Simulation summary

formula, space group, case, method, remark, result, measured
SrMgGaGe2, I-4m2, "(100) surface, 8.6 Å film", r2SCAN meta-GGA, -, work function Φ 3.53 eV, -
RbZn4P3, R-3m, "substitutional C impurity at the P site (C(P)) (4-fold site), substituted fraction x = 1/12", HSE06 hybrid DFT, doubtful, total magnetic moment per cell 0.000 Bohr magnetons; highest spin magnetic moment among all atomic sites 0.000 Bohr magnetons, -
TiTeSe4O12, P-1, -, GGA-PBEsol, doubtful, direction-averaged hole mass mh (harmonic mean) 1.549 m_e, -
TiNbCN, P-6m2, "substitutional P impurity at the C site (P(C)) (next to 5 Nb), doped with 8.33% phosphorus", HSE06 hybrid DFT, -, electronic DOS in a window of about ±0.4 eV centered on the Fermi energy 0.395 states/eV per atom, -
YbMn2Ge2, I4/mmm, -, GGA-PBEsol, -, cell parameter a 3.875 Å; lattice parameter c 10.72 Å, "a = 4.043, c = 10.941 Å (diffraction)"
GeSi2, I4_1/amd, -, PET-OMat-S (machine-learned potential), -, volume 21.4 Å³/atom, -
ordered Sr0.5Ca0.5InAlTe2Se2, P2, -, PET-MAD-S 1.6+D3(BJ) (machine-learned potential), -, volume 30.5 Å³/atom, -
Ir7Co, Fm-3m, "substitutional Rh impurity at the Co site (Rh(Co)), substituted fraction x = 1/4", HSE06 hybrid DFT, -, electronic DOS in a window of about ±0.4 eV centered on the Fermi energy 0.614 states/eV per atom; spin polarization near the Fermi level -1.62 %; highest spin magnetic moment among all atomic sites 2.442 Bohr magnetons, -
In7AlP4As4, Pm, -, GGA-PBEsol, -, theoretical largest energy gap near the Fermi level 0.216 eV; theoretical energy gap between occupied and unoccupied states 0.216 eV, -
Mn2ZnGa, P4/mmm, "neutral B interstitial, 32-atom cell, from the pure elements", r2SCAN meta-GGA, -, E_form 0.91 eV, -
KCNS, Pbcm, "(010) surface, 6.6 Å film", MACE-MPA-0 (machine-learned potential), -, surface energy 0.18 J m⁻², -
Sc3IrGa5, P-62m, -, optB88-vdW, doubtful, electronic DOS in a window of about ±0.2 eV centered on the Fermi energy 0.357 states/eV per atom, -
Ti5NbC3N3, P3m1, "neutral N monovacancy (V(N)) (site 2 of 3), supercell size: 48 atoms, reference: pure elements", GGA-PBEsol, doubtful, E_form 2.05 eV, -
Rb2NbO3F, I4mm, -, SevenNet-0 (machine-learned potential), -, minimum optical phonon frequency ω_min at the Γ point (imaginary modes negative) -113.5 cm^-1, -
V6RhGa, Pm-3, "substitutional Au impurity at the Rh site (Au(Rh)), substituted fraction x = 1/4", PET-OMat-S (machine-learned potential), -, substitution energy E_sub 0.97 eV, -
Au3Ag, Cmmm, "neutral Au vacancy (next to 4 Ag and 8 Au), 32-atom cell, Au-rich", HSE06 hybrid DFT, doubtful: it includes the strain energy of another functional's geometry, E_form 0.73 eV, -
IrCu, -, "(100) slab, approximately 11 Å thick, {111} in cubic notation", GGA-PBEsol, -, electronic DOS in a window of about ±0.2 eV centered on the Fermi energy 1.259 states/eV per atom, -
beta-Al2TiO5, -, -, HSE06 hybrid DFT, -, theoretical largest energy gap near the Fermi level 4.748 eV; theoretical energy gap between occupied and unoccupied states 4.748 eV, -
Al7P3As4, R3m, "neutral Al monovacancy (V(Al)) (site 5 of 7), simulation box of 42 atoms", rMS-RPBEl, "doubtful: the moment doesn't fit the electron count, so bands are partly filled on this k-mesh", total magnetic moment per cell 1.673 Bohr magnetons; highest spin magnetic moment among all atomic sites 0.294 Bohr magnetons, -
V5MoMn4, P4/mmm, -, r2SCAN meta-GGA, -, cell parameter a 2.892 Å; lattice parameter c 14.58 Å; mass per unit volume 7.767 g/cm³; avg. NN distance rNN 2.499 Å; smallest interatomic separation 2.486 Å, -
ZnSiO3, Ibam, "Fe substituting for Si, 1 in 8", GGA-PBEsol, -, total magnetic moment per cell 4 Bohr magnetons; highest spin magnetic moment among all atomic sites 2.908 Bohr magnetons, -
PdCuSn2, P-3m1, "(11-20)-oriented surface, 8.2 Å thick", r2SCAN+SOC, -, work function Φ 4.49 eV, -
TiIrP, Pnma, "neutral Ti-on-Ir antisite defect (Ti(Ir)), supercell size: 24 atoms, reference: pure elements", N12, doubtful: it includes the strain energy of another functional's geometry, E_form 0.28 eV, -
CdHg2Te3, F222, "(110) surface, 9.0 Å film", PET-MAD-S 1.6 (machine-learned potential), -, surface energy 0.01 J m⁻², -